Simulation summary

## 2H-WSSe
optB88-vdW results
calculated direct band gap: 1.604 eV
expt.: WSSe (alloy, P63/mmc): optical gap 1.77 eV (1 layer, micro-photoluminescence peak)